Calculated properties

At the r²SCAN level, HfZr (P-6m2) shows a lattice constant a of 3.219 Å, a lattice constant c of 5.096 Å, a density of 9.796 g/cm³, a mean distance to the nearest neighbour of 3.154 Å, a shortest distance from Zr to its first shell of neighbours of 3.154 Å and a longest distance from Zr to its first shell of neighbours of 3.219 Å.
At the r²SCAN level, YPd5Al4 (P4/mmm) shows a lattice constant a of 3.109 Å, a lattice constant c of 15.99 Å, a density of 7.831 g/cm³, a mean distance to the nearest neighbour of 2.667 Å, a shortest distance from Pd to its first shell of neighbours of 2.602 Å and a longest distance from Pd to its first shell of neighbours of 3.109 Å.
As measured, KNbO3 (P4mm) has a = 3.997 Å (tetragonal perovskite). As measured, KNbO3 (perovskite type) has a density of 4.62 g/cm³ (X-ray cell volume). At the HSE06 level, KNbO3 (P4mm) shows a lattice constant a of 3.956 Å, a lattice constant c of 4.127 Å, a density of 4.627 g/cm³ and a mean distance to the nearest neighbour of 2.079 Å.
Experiment gives CuNiSbS3 (P212121) a = 4.9, b = 7.422, c = 12.508 Å (X-ray diffraction, on the paper's own axes) and a density of 4.97 g/cm³ (lapieite). At the r²SCAN level, lapieite (CuNiSbS3) shows a lattice constant a of 4.898 Å, a lattice constant b of 7.436 Å, a lattice constant c of 12.33 Å, a density of 5.033 g/cm³, a mean distance to the nearest neighbour of 2.276 Å and a shortest distance from Cu to its first shell of neighbours of 2.263 Å.
At the r²SCAN level, Sc4In3Te (Cmmm) shows a lattice constant a of 9.495 Å, a lattice constant b of 11.80 Å, a lattice constant c of 3.609 Å, a density of 5.355 g/cm³ and a mean distance to the nearest neighbour of 2.922 Å.
According to r²SCAN, LaCoNb2O7Br (P4/mmm) (under biaxial strain of -0.75% in the (001) plane) has a lattice constant a of 3.858 Å, a lattice constant c of 11.90 Å, a density of 5.393 g/cm³, a mean distance to the nearest neighbour of 2.052 Å, a shortest distance from Br to its first shell of neighbours of 2.728 Å and a longest distance from Br to its first shell of neighbours of 2.728 Å.
According to HSE06, Ba2TlNbO6 (I4/m) has a lattice constant a of 5.917 Å, a lattice constant c of 8.441 Å, a density of 7.507 g/cm³, a mean distance to the nearest neighbour of 2.169 Å and a shortest distance from Tl to another atom of 2.236 Å.
At the r2SCAN+D3(BJ) level, SnTeS4 (P-1) (under biaxial strain of +1% in the (100) plane) shows a lattice constant a of 8.200 Å, a lattice constant b of 8.347 Å, a lattice constant c of 9.874 Å, a density of 4.263 g/cm³, a mean distance to the nearest neighbour of 2.536 Å and a shortest distance from Te to its first shell of neighbours of 2.492 Å.
Measurements on ZnN4H8Cl2 (C2/m) find a = 8.99, b = 7.92, c = 4.13 Å (diffraction, on the paper's own axes). According to HSE06, ZnN4H8Cl2 (C2/m) has a lattice constant a of 8.981 Å, a lattice constant b of 8.141 Å, a lattice constant c of 4.154 Å, a density of 2.259 g/cm³, a mean distance to the nearest neighbour of 1.280 Å and a β of the conventional cell of 104.1 °.
According to HSE06, ZnTiF6 (Fm-3m) (pressure: 8 GPa) has a lattice constant a of 7.609 Å, a density of 3.426 g/cm³, a mean distance to the nearest neighbour of 1.855 Å, a shortest distance from Zn to its first shell of neighbours of 1.966 Å, a longest distance from Zn to its first shell of neighbours of 1.966 Å and a change in volume of -7.005 %.
According to HSE06, CsClF6 (R-3) has a lattice constant a of 7.945 Å, a lattice constant c of 8.020 Å, a density of 3.208 g/cm³ and a mean distance to the nearest neighbour of 1.951 Å.
Measurements on AgGaS2 (I-42d) find a = 5.75, c = 10.29 Å (chalcopyrite, 298 K) and a density of 4.702 g/cm³ (298 K). At the HSE06 level, chalcopyrite AgGaS2 (I-42d) shows a lattice constant a of 5.761 Å, a density of 4.623 g/cm³ and a mean distance to the nearest neighbour of 2.359 Å.
At the HSE06 level, MgTa2S4 (Imm2) (pressure: 4 GPa) shows a lattice constant a of 3.287 Å, a lattice constant b of 13.16 Å, a lattice constant c of 5.639 Å, a density of 7.002 g/cm³, a mean distance to the nearest neighbour of 2.453 Å and a shortest distance from Mg to its first shell of neighbours of 2.518 Å.
At the r²SCAN level, La8Sb3As2S3 (C2/m) (-0.5% uniaxial strain parallel to [001]) shows a lattice constant a of 15.23 Å, a lattice constant b of 8.855 Å, a lattice constant c of 8.775 Å, a density of 5.894 g/cm³, a mean distance to the nearest neighbour of 3.089 Å and a shortest distance from La to its first shell of neighbours of 3.043 Å.
At the PBEsol level, Mn3Fe3PdNi (Cmcm) (at 1.5 GPa) shows a lattice constant a of 8.015 Å, a lattice constant b of 8.064 Å, a lattice constant c of 5.822 Å, a density of 8.782 g/cm³, a mean distance to the nearest neighbour of 2.451 Å and a shortest distance from Ni to its first shell of neighbours of 2.419 Å.
At the PBEsol level, Cr3Sn (Pm-3n) shows a lattice constant a of 4.734 Å, a density of 8.601 g/cm³ and a mean distance to the nearest neighbour of 2.437 Å.
According to PBEsol, V3RuNi3Si5 (R3m) has a lattice constant a of 3.796 Å, a lattice constant c of 39.59 Å, a density of 5.751 g/cm³ and a mean distance to the nearest neighbour of 2.328 Å.
According to r²SCAN, Sr3RuFe2O9 (P-3m1) (under biaxial strain of -1% in the (11-20) plane) has a lattice constant a of 5.466 Å, a lattice constant c of 6.684 Å, a density of 5.903 g/cm³, a mean distance to the nearest neighbour of 2.088 Å, a shortest distance from Sr to its first shell of neighbours of 2.720 Å and a longest distance from Sr to its first shell of neighbours of 2.766 Å.
At the r²SCAN level, LuFeGe2 (Cmcm) shows a lattice constant a of 4.051 Å, a lattice constant b of 16.80 Å, a lattice constant c of 4.034 Å, a density of 9.097 g/cm³, a mean distance to the nearest neighbour of 2.468 Å and a shortest distance from Lu to its first shell of neighbours of 3.058 Å.
According to r²SCAN, AgSnSb (P3m1) (under biaxial strain of +1% in the (0001) plane) has a lattice constant a of 4.230 Å, a lattice constant c of 4.968 Å, a density of 7.513 g/cm³, a mean distance to the nearest neighbour of 2.928 Å, a shortest distance from Sn to its first shell of neighbours of 2.960 Å and a longest distance from Sn to its first shell of neighbours of 2.982 Å.
At the r²SCAN level, VTiSi4 (F222) (-1.5% biaxial strain in the (001) plane) shows a lattice constant a of 4.592 Å, a lattice constant b of 7.963 Å, a lattice constant c of 8.458 Å, a density of 4.535 g/cm³, a mean distance to the nearest neighbour of 2.485 Å and a shortest distance from V to its first shell of neighbours of 2.509 Å.
According to r2SCAN+rVV10, Nb2MoReSe8 (P3m1) (-3% biaxial strain in the (0001) plane) has a lattice constant a of 3.306 Å, a lattice constant c of 25.85 Å, a density of 7.465 g/cm³, a mean distance to the nearest neighbour of 2.540 Å, a shortest distance from Mo to its first shell of neighbours of 2.526 Å and a longest distance from Mo to its first shell of neighbours of 2.530 Å.
At the r²SCAN level, CaCu6Si2 (P4/mmm) shows a lattice constant a of 4.046 Å, a lattice constant c of 7.720 Å, a density of 6.275 g/cm³ and a mean distance to the nearest neighbour of 2.469 Å.
According to PBEsol, Y2Co4SiGe (Amm2) (spins alternating (100) planes) has a lattice constant a of 3.807 Å, a lattice constant b of 3.885 Å, a lattice constant c of 16.48 Å, a density of 7.007 g/cm³ and a mean distance to the nearest neighbour of 2.413 Å.